Computed values

* Fe₂SeTe(112̄0) slab (P6̄m2), 8.0 Å film: PBE E_vac − E_F 4.96 eV
* K₂Pb₂PSb(112̄0) slab (P3m1), 4.4 Å film: PBE surface energy γ 0.26 J/m^2
* Nb2AsP (P1), Ti substituting for Nb (site 2 of 4), 1 in 12: LDA (remark: doubtful: it includes the strain energy of another functional's geometry) energy of substitution -0.07 eV
* TaW (Cmmm), (010) surface, 13.9 Å film: PBE density of states within about 0.2 eV of the Fermi energy 0.863 states/eV per atom
* BaAlBTiO₆ (R3): MACE-MPA-0 (machine-learned potential) maximum phonon frequency at Γ (simulation cell) 1068 cm-1
* 4H-Ge: PBE cell length a 4.073 angstrom, unit cell dimension c 13.35 angstrom; vs experiment: a = 3.99, c = 13.107 Å (4-layer polytype, powder X-ray diffraction refinement)
* Mg2CdZnO4 (P3m1), neutral Mg vacancy (site 2 of 2), 32-atom cell, from the pure elements: PW91 (remark: doubtful: it includes the strain energy of another functional's geometry) formation enthalpy 8.46 eV
* ZrNbCN (P4/mmm), neutral Nb monovacancy, 32-atom cell: PBE density of states within about 0.4 eV of the Fermi energy 0.350 states/eV per atom
* Ga₂PAs (P3m1), neutral As interstitial, 36-atom cell, from the pure elements: r2SCAN (remark: doubtful: it includes the strain energy of another functional's geometry) formation enthalpy 3.76 eV
* SnSi₅C₆ (P3m1), neutral Si monovacancy (site 2 of 5), 48-atom cell: PBEsol calculated occupied-unoccupied gap 0.000 eV
* PtAuSnGe₇ (P1): PBE (remark: doubtful) density of states within about 0.4 eV of the Fermi energy 0.356 states/eV per atom
* B1 VC(001) slab, 4.2 Å film: PBEsol density of states within about 0.2 eV of the Fermi energy 0.498 states/eV per atom
* low quartz (SiO₂), (101̄0)-oriented surface, 11.4 Å film: HSE06 (remark: doubtful: the cell's symmetry or starting geometry may have kept it from a lower structure) E_vac − E_CBM 4.25 eV; vs experiment: SiO2 (phase not stated): electron affinity = 0.9 eV
* Nb₆PbSi (Pm3̄): PET-OMat-S (machine-learned potential) volume per atom 18.2 A^3/atom
* YSc₂InN₄ (R3m): PBE0+D3(BJ) calculated width of the largest electronic gap close to E_F 2.483 eV, calculated occupied-unoccupied gap 2.483 eV
* Ru₂CoNiAl₄ (R3̄m), neutral Co antisite on the Al site (8-fold site), 32-atom cell: PBEsol average outward movement of the atoms coordinating the defect site -0.013 angstrom, maximum host-atom displacement 0.034 angstrom
* Na₂CuTiS₄ (P6̄m2): PET-OMat-S (machine-learned potential) ΔE_f -0.76 eV/atom
* wurtzite CdSe (P6₃mc), neutral Se monovacancy, 36-atom cell, Cd-rich: PBEsol formation enthalpy 1.51 eV
* BaSi₂, (112̄0)-oriented film, about 10 Å thick, with Sr for the outermost Ba: PBE density of states within about 0.2 eV of the Fermi energy 0.326 states/eV per atom
* W₃MoO₁₂ (Pmm2), neutral O monovacancy (site 1 of 5), 32-atom cell: PBE (remark: doubtful) net magnetic moment of the simulation cell (spin only) 0.215 Bohr magnetons, maximum local spin moment 0.075 Bohr magnetons
* Fe₃Ni₂(100) slab (C2/m), 11.3 Å film: LDA (remark: doubtful: the cells may differ in a second way, such as a distortion that only some of them made, so their differences needn't come from the stated change) density of states within about 0.2 eV of the Fermi energy 0.927 states/eV per atom, spin polarisation of the electronic states near the Fermi level -57.96 %, maximum local spin moment 2.725 Bohr magnetons
* SiP, substitutional As on the P site (site 3 of 3) in a sheet, 1 in 18: PBE0@PBE (remark: doubtful) E_vac − E_CBM 3.17 eV
* Fe₃Sn(0001) slab (P6₃/mmc), 6.4 Å film: WC maximum local spin moment 2.419 Bohr magnetons
* Sn₂SSe₃ (P2₁/m), two-dimensional (2D) nanosheet, 1 layer: r2SCAN+D3(BJ) average nearest-neighbor distance 2.641 angstrom, thickness between the outermost atoms 3.327 angstrom, cell length a 3.788 angstrom, b 13.06 angstrom